Calculated properties

According to PET-OMAD-S (machine-learned potential), B1 KF has a G_Hill of 17.92 GPa, a Hill Young's modulus EH of 45.14 GPa, a stiffness matrix element C11 of 66.09 GPa, a stiffness matrix element C12 of 13.95 GPa, a stiffness matrix element C44 of 13.88 GPa and a VRH Poisson's ratio of 0.260. Measurements on it find a shear modulus of 16.41 GPa (rock salt, 300 K, Hill average of single-crystal constants, ultrasonic pulse), a Young's modulus of 41 GPa, a C11 of 65.8 GPa (rock salt, single crystal), a C12 of 14.6 GPa (NaCl structure, single crystal, 298 K, adiabatic, ultrasonic), a C44 of 12.5 GPa (cubic, single crystal, 298 K) and a Poisson's ratio of 0.275 (rock salt, 295 K, Hill average of single-crystal constants, ultrasonic pulse).

At the r2SCAN level, YB6 [Pm-3m] (at 7.5 GPa) shows a resistivity ρ at 300 K of 31.6 μΩ cm. In the lab, YB6 (Pm-3m) at ambient pressure shows a resistivity of 40.5 μΩ cm (293 K).

At the PBEsol level, InBSbP [P3m1] shows a N(E) within ~0.2 eV of EF of 0.359 states/eV per atom and a mean Fermi velocity ⟨vF⟩ of 8.380 10⁵ m/s.

According to r2SCAN, NaNCO [R3m] (+1% biaxial strain in the (0001) plane) has a calculated minimum direct band gap of 5.167 eV.

According to PET-OMAD-S (machine-learned potential), MgZnTe₂ [R3m] has a G_Hill of 15.77 GPa, a Hill Young's modulus EH of 41.86 GPa, a stiffness matrix element C11 of 64.35 GPa, a stiffness matrix element C12 of 28.79 GPa, a stiffness matrix element C13 of 26.33 GPa and a stiffness matrix element C33 of 73.31 GPa.

At the r2SCAN level, TiMo [Pm3̄m] shows a V/N of 15.7 Å3/atom.

According to LDA, δ′-LiAl₃ has a calculated energy gap of 0.00 eV.

At the PBEsol level, rock-salt PbSe shows a V/N of 28.4 Å3/atom. As measured, it has a volume of 28.45 Å³/atom (120 K, diffraction).

According to r2SCAN, GaAlN₂ [P4/mmm] (uniaxial strain ∥ [001]: -1%) has a lowest zone-center optical phonon frequency (negative if imaginary) of 233.6 1/cm.

According to LDA, half-Heusler TiRhSb has a stiffness matrix element C44 of 66.66 GPa, a VRH Poisson's ratio of 0.335, a longitudinal acoustic velocity (polycrystalline average) of 5.478 km/s, a vt (polycrystal) of 2.726 km/s and a Debye temperature from elastic constants of 346.2 K.

At the modified Tersoff (force field) level, hexagonal diamond Si [P63/mmc] (+1.6% uniaxial strain along [11-20]) shows an E_strained − E_unstrained of 2.648 meV/atom and a uniaxial stress (tension positive) of 2.654 GPa.

At the PET-OMAD-S (machine-learned potential) level, pyrite-type PtP₂ shows a V/N of 15.4 Å3/atom. Experimentally, it has a volume of 15.40 Å³/atom (diffraction).

According to r2SCAN, TiGe₃ [I4/mmm] has a lowest zone-center optical phonon frequency (negative if imaginary) of 25.52 1/cm.

According to HSE06@PBE, GeSnC₂ [P4̄m2] has a calculated minimum direct band gap of 2.318 eV.

At the PBEsol level, gamma′-TaCo₃ shows a N(E) within ~0.2 eV of EF of 0.991 states/eV per atom, a mean Fermi velocity ⟨vF⟩ of 2.523 10⁵ m/s, a G_Hill of 149.5 GPa, a Hill Young's modulus EH of 379.3 GPa, a stiffness matrix element C11 of 413.6 GPa and a stiffness matrix element C12 of 203.3 GPa.

At the PBEsol level, InAlN₂ [R3m] (+1.5% isotropic strain within the (0001) plane) shows a stiffness matrix element C13 of 80.14 GPa, a stiffness matrix element C33 of 320.3 GPa, a stiffness matrix element C44 of 63.52 GPa, an E_strained − E_unstrained of 5.809 meV/atom, a mean in-plane normal stress in the tension-positive convention of 4.769 GPa and a VRH Poisson's ratio of 0.285.